First-principles data

At the hybrid DFT (HSE06) level, Al7P2N3Sb2 [No. 160] shows a V/N of 16.8 A^3/atom. According to MACE-MPA-0 (machine-learned potential), Ba2LaNbO6 (barium lanthanum niobium oxide) [No. 87] has a V/N of 16.7 A^3/atom. In experiments on Ba2LaNbO6 (C2/m), the volume is 15.61 Å³/atom (300 K, diffraction). At the mBEEF level, Sn2STe [Cm] shows a V/N of 29.2 A^3/atom. According to HSE06+D3(BJ), CS2 [No. 167] has a V/N of 26.1 A^3/atom. According to SOGGA11, BaCaCuGe (barium calcium copper germanide) [No. 160] has a V/N of 36.8 A^3/atom. At the DFT (r2SCAN) level, SnPb5S5Se [No. 156] (biaxially strained by +3.6% in the (0001) plane) shows a V/N of 27.6 A^3/atom. At the DFT-PBEsol level, Rh3Ag2Sb (rhodium silver antimonide) [No. 164] (biaxially strained by +1.2% in the (0001) plane) shows a V/N of 15.7 A^3/atom. At the r2SCAN+D3(BJ) level, La2SbS [C2/m] shows a V/N of 30.3 A^3/atom. According to MACE-MPA-0 (machine-learned potential), intermetallic RhNiIn2 [No. 123] has a V/N of 16.4 A^3/atom. According to PET-MAD-S 1.6 (machine-learned potential), ZrReSn2S8 (zirconium rhenium tin sulfide) [No. 12] has a V/N of 23.1 A^3/atom. At the rigid-ion Morse (force field) level, cubic CaSiO3 perovskite [No. 221] (uniaxially strained by -1% along [001]) shows a V/N of 9.6 A^3/atom. In experiments on unstrained CaSiO3 (P-1), the volume is 12.18 Å³/atom (diffraction). At the HISS level, intermetallic MgRh2In [No. 225] shows a V/N of 15.3 A^3/atom. According to PET-MAD-S 1.6 (machine-learned potential), intermetallic La2AgIn3 [No. 156] (at 4.5 GPa) has a V/N of 25.2 A^3/atom. According to OFR2, intermetallic Ta3Mo2 [No. 166] has a V/N of 16.7 A^3/atom. At the hybrid DFT (HSE06) level, L21 InPd2Gd shows a V/N of 19.8 A^3/atom. In experiments on InPd2Gd (Fm-3m), the volume is 19.27 Å³/atom (diffraction). At the rVV10 level, NbWSe2Te2 [P3m1] shows a V/N of 24.7 A^3/atom. At the DFT (r2SCAN) level, GaInCuKTe4 [No. 82] shows a V/N of 33.6 A^3/atom. At the PET-MAD-S 1.6 (machine-learned potential) level, KHgF (potassium mercury fluoride) [No. 129] shows a V/N of 24.2 A^3/atom. According to DFT (r2SCAN), TeS2 [No. 92] has a V/N of 27.9 A^3/atom. At the rVV10 level, Te [No. 154] shows a V/N of 37.5 A^3/atom. At the MS-B86bl level, intermetallic CuCo2Al3 [No. 123] shows a V/N of 11.9 A^3/atom. At the r2SCAN+rVV10+SOC level, Mg2Pb2SnS5 [R3m] (+1.2% uniaxial strain along [0001]) shows a V/N of 22.4 A^3/atom. According to hybrid DFT (HSE06), V2Li2SeS5 [No. 1] has a V/N of 23.4 A^3/atom. At the hybrid DFT (HSE06) level, intermetallic ZrRuRhGa [No. 216] shows a V/N of 15.2 A^3/atom. According to SCAN+rVV10, KH2I [No. 11] has a V/N of 27.7 A^3/atom. At the DFT (r2SCAN) level, LiYAg2P2 [P-3m1] shows a V/N of 17.6 A^3/atom. At the DFT (LDA) level, intermetallic FePtNi [No. 107] shows a V/N of 12.1 A^3/atom. According to DFT (r2SCAN), Zr2PdN (zirconium palladium nitride) [No. 166] has a V/N of 15.8 A^3/atom. According to PET-OMAD-S (machine-learned potential), Cs2LiRhCl6 (cesium lithium rhodium chloride) [No. 164] has a V/N of 26.3 A^3/atom. At the DFT (r2SCAN) level, Ti2Sn [P63/mmc] (at 12 GPa) shows a V/N of 16.7 A^3/atom. In the lab, Ti2Sn (P63/mmc) at ambient pressure shows a volume of 17.81 Å³/atom (diffraction). According to DFT (r2SCAN), HgIn4As4Se [R3m] has a V/N of 28.7 A^3/atom. At the PET-OMat-S (machine-learned potential) level, ZnO (zinc oxide) [No. 160] (uniaxially strained by +1.5% along [0001]) shows a V/N of 12.5 A^3/atom. Experimentally, unstrained ZnO (P63mc) has a volume of 11.90 Å³/atom (293 K, diffraction).